DFT results

Q: What does PET-MAD-S 1.6 (machine-learned potential) give for Sn₂CaPbO₆ in P4/mmm (pressure: 8 GPa)?
A: The atomic volume is 12.7 Å3/atom.

Task: estimate the DFT-PBE result for strontium hafnium oxide (SrHfO₃) in R3m.
Answer: atomic volume 14.2 Å3/atom

Task: estimate the PET-MAD-S 1.6+D3(BJ) (machine-learned potential) result for SnSi6C7 in R3m (+2.4% uniaxial strain along [0001]).
Answer: atomic volume 11.3 Å3/atom

Q: What does SevenNet-0 (machine-learned potential) give for CrNbWN₃ in Imm2?
A: The atomic volume is 10.3 Å3/atom.

Q: What does DFT-PBEsol give for hunchunite (PbAu₂) (under biaxial strain of -1.6% in the (001) plane) (remark: doubtful: the k-mesh, or the interpolation on it, may be too coarse)?
A: The atomic volume is 20.7 Å3/atom.
In experiments on unstrained PbAu2 (Fd-3m), the volume is 20.75 Å³/atom (diffraction).

Task: estimate the MACE-MPA-0 (machine-learned potential) result for hexagonal zinc telluride in P6₃mc.
Answer: atomic volume 29.9 Å3/atom
In the lab, it shows a volume of 27.59 Å³/atom (diffraction).

Task: estimate the PET-OMat-S (machine-learned potential) result for ScGeSbS₄ in Cmme.
Answer: atomic volume 22.2 Å3/atom

Task: estimate the DFT-r2SCAN result for TiSn3S4Se4 in C2/m (+2.4% uniaxial strain along [001]).
Answer: atomic volume 25.0 Å3/atom

Task: estimate the MACE-MPA-0 (machine-learned potential) result for In₂PSb in R3m (pressure: 6 GPa).
Answer: atomic volume 28.2 Å3/atom

Q: What does DFT-PBEsol give for AgSeVO₅ in Pbcm (under biaxial strain of -1.5% in the (100) plane)?
A: The atomic volume is 13.2 Å3/atom.

Q: What does DFT-PBEsol give for Ca2Mg4PBi3 in P3m1?
A: The atomic volume is 27.3 Å3/atom.

Q: What does DFT-PBEsol give for ZrHfPb₂O₆ in P4/mmm (pressure: 2 GPa)?
A: The atomic volume is 13.9 Å3/atom.